Ba6IrO2 (C2/m); r2SCAN; volume 37 A^3/atom
YSbO$_{4}$ (P4/nbm, tetragonal); r2SCAN; volume 12 A^3/atom
LiMnO$_{2}$ (Pmmn, orthorhombic); r²SCAN+U; volume 9 A^3/atom; vs lab value: volume = 9.26 Å³/atom (diffraction)
InGa$_{2}$Sb$_{3}$ (Cc, monoclinic); HSE06+D3; volume 29 A^3/atom